In$_{2}$Ga$_{2}$AsSb$_{3}$ (Cm) by PW91 (remark: doubtful: it includes the strain energy of another functional's geometry) -> formation enthalpy -0.16 eV atom⁻¹
SrZnAsF (P4/nmm) by SevenNet-0+D3(BJ) (machine-learned potential) -> cell volume per atom 18.8 Å^3/atom
Ba2ZrTiO6 (P4/mmm), +2% uniaxial strain along [001] by r²SCAN -> cell volume per atom 14.0 Å^3/atom
monoclinic ZrO$_{2}$ (P2$_{1}$/c), -2.25% biaxial strain parallel to (010) by LDA -> m$_{e}$* 1.20 m0
Sr$_{2}$TiMnO$_{6}$ (P4/mmm) by RPBE (remark: not the ground state) -> cell volume per atom 12.1 Å^3/atom
HfSnS$_{4}$ (Cmmm) by GGA-PBE -> density of states N(E) averaged over approximately E$_{F}$ ± 0.2 eV 0.083 states/eV per atom, energy relative to the R-3m phase -188.2 meV atom⁻¹
ordered As$_{2}$Se$_{1.5}$S$_{1.5}$, ultrathin sheet, uniaxial Δa/a$_{0}$ = +1%, with a the shortest lattice vector by GGA-PBE (remark: doubtful) -> electron affinity χ 3.65 eV
rock salt InN, -0.75% [001] uniaxial strain by LDA -> cell volume per atom 12.1 Å^3/atom; vs lab value: unstrained InN (P63mc): volume 15.39 Å³/atom (diffraction)